Simulation summary

Formula; Space group; Case; Method; Result; measured
AuSi; Pnma; (0 1 0) face; r2SCAN+rVV10; work function φ 4.8 eV; -
Ag₃Ca₄Zn; Pmm2; -; r2SCAN+rVV10; "density 4.35 g/cc; energy above the convex hull of competing phases 6 meV per atom; cohesion energy 2.77 eV/atom; density of states at the Fermi level 0.56 per eV per atom"; -
NiO₂Pt; R-3m; (01-12) face; PET-MAD; MLIP molecular adsorption energy of H₂O (MLIP-relaxed structures) -0.47 eV; -
AlCaPt; Pnma; -; r2SCAN; volume per atom 20 Å³ per atom; volume = 19.82 Å³/atom (293 K, diffraction)